{"compound": "Pd5As3", "space_group": "P3121", "method": "r2SCAN+rVV10", "net magnetic moment [μB per atom]": 0.00}
{"compound": "(112)-oriented tetragonal AgAlI₄ surface", "space_group": "I4̄", "method": "r²SCAN", "surface energy [J/m²]": 0.09}
{"compound": "monoclinic CdZn₂TeSe₂", "space_group": "Cc", "method": "r2SCAN+rVV10", "density [g/cm³]": 5.62, "cohesive energy [eV/atom]": 2.78}
{"compound": "Cu2HgBeO5", "space_group": "C2/m", "method": "r2SCAN+rVV10", "formation energy [eV per atom]": -0.99}
{"compound": "monoclinic IrZn₄C₃", "space_group": "Pc", "method": "r²SCAN", "density [g/cm³]": 8.14, "energy above competing phases [meV/atom]": 66, "cohesive energy [eV/atom]": 4.57, "states at Fermi level [per eV per atom]": 0.19}
{"compound": "MnVSiO5", "space_group": "Cc", "method": "HSE", "calculated band gap [eV]": 2.49}
{"compound": "Sc5Hf5Si6", "space_group": "Amm2", "method": "r²SCAN", "formation energy [eV per atom]": -0.79}
{"compound": "tetragonal Zr₃As", "space_group": "I4/mmm", "method": "r²SCAN", "volume [Å³ per atom]": 20.6}
{"compound": "Ag2GaBO4", "space_group": "P-1", "method": "r²SCAN", "density [g/cm³]": 6.06, "energy above competing phases [meV/atom]": 76, "cohesive energy [eV/atom]": 4.74}
{"compound": "(001)-oriented tetragonal Al₂VO₄ surface", "space_group": "P4₁22", "method": "r²SCAN", "remark": "may be polar", "surface energy [J/m²]": 1.79}
{"compound": "monoclinic NiCrVO₅", "space_group": "C2/c", "method": "r²SCAN", "remark": "not an altermagnet", "spin polarisation of a current along its best direction [%]": 0.00, "largest altermagnetic splitting [eV]": 0.00, "mean altermagnetic splitting [eV]": 0.000}
{"compound": "CmSeI", "space_group": "Pmmn", "method": "r2SCAN+rVV10", "volume [Å³ per atom]": 36.7}
{"compound": "trigonal CdGaBiSe", "space_group": "P3m1", "system": "start: HSE06", "method": "G0W0 from HSE06 with spin-orbit coupling", "margin of the class by G0W0 [eV]": 0.54}
{"compound": "(211)-oriented CuAu-type NaBi surface", "method": "r2SCAN+rVV10", "work function [eV]": 3.29}
{"compound": "tetragonal TiCrMnC", "space_group": "P4/nmm", "method": "r²SCAN", "remark": "the magnetic order is undecided", "net magnetic moment [μB per atom]": 0.00}
{"compound": "MgAlNbWN4", "space_group": "P3m1", "method": "HSE", "calculated band gap [eV]": 0.74}
{"compound": "tetragonal K₂MgMn₂P₂F₂", "space_group": "I4/mmm", "method": "r²SCAN", "density [g/cm³]": 3.41, "energy above competing phases [meV/atom]": 45, "cohesive energy [eV/atom]": 3.76}
{"compound": "SrZr2VN5", "space_group": "Imm2", "method": "r²SCAN", "volume [Å³ per atom]": 12.2}
{"compound": "monoclinic Mg₆As", "space_group": "P2₁/m", "method": "r²SCAN", "density [g/cm³]": 2.34, "energy above competing phases [meV/atom]": 47, "cohesive energy [eV/atom]": 2.11, "states at Fermi level [per eV per atom]": 0.26}
{"compound": "Mg3Sn", "space_group": "I4/mmm", "method": "r²SCAN", "density [g/cm³]": 3.55, "cohesive energy [eV/atom]": 2.21, "states at Fermi level [per eV per atom]": 0.336}
{"compound": "triclinic AuRuO₂", "space_group": "P1̄", "method": "r²SCAN", "volume [Å³ per atom]": 12.5}
{"compound": "trigonal CrTi₃Se₆S₂", "space_group": "P3̄m1", "method": "r2SCAN+rVV10", "bulk modulus [GPa]": 42}
{"compound": "hexagonal Ca₃Mo₉P₄", "space_group": "P6₃/mmc", "method": "r²SCAN", "volume [Å³ per atom]": 18.5}
{"compound": "monoclinic B₂SeS₂", "space_group": "C2", "method": "r2SCAN+rVV10", "formation energy [eV per atom]": -0.37}
{"compound": "orthorhombic lanthanum dititanate", "space_group": "Cmc2₁", "method": "r²SCAN", "shear modulus [GPa]": 71, "Young's modulus [GPa]": 183}
{"compound": "hexagonal YPd₃Bi₃", "space_group": "P6₃/mmc", "method": "r2SCAN+rVV10", "net magnetic moment [μB per atom]": 0.00}
{"compound": "monoclinic PtVSbS₆", "space_group": "P2/m", "method": "HSE06+D3", "largest atomic moment [μB]": 1.66, "magnetisation [T]": 0.00, "lead of parallel spins over the best other order [meV per magnetic atom]": -31}
{"compound": "triclinic TlPtAlSe₄", "space_group": "P1̄", "system": "spin-unpolarized", "method": "r2SCAN+rVV10", "formation energy [eV per atom]": -0.53}
{"compound": "monoclinic copper oxoselenite", "space_group": "Cc", "method": "r2SCAN+U+rVV10", "density [g/cm³]": 5.27}
{"compound": "CaGa4As4", "space_group": "P-3m1", "method": "r2SCAN+rVV10", "shear modulus [GPa]": 46, "Young's modulus [GPa]": 112}
{"compound": "orthorhombic chromium thiobromide", "space_group": "Pmmn", "method": "r2SCAN+rVV10", "remark": "the magnetic order is undecided", "largest atomic moment [μB]": 2.78, "magnetisation [T]": 0.52, "lead of parallel spins over the best other order [meV per magnetic atom]": 0.0, "observed": "ordered moment 3.09 μB (for Cr, at 1.8 K, by neutron diffraction, on a powder), saturation moment per atom 0.9167 μB (orthorhombic layered van der Waals, single crystal, in a saturating field, magnetization)"}
{"compound": "orthorhombic KGd₄H₃Br₈", "space_group": "Pmm2", "method": "HSE", "calculated band gap [eV]": 1.06}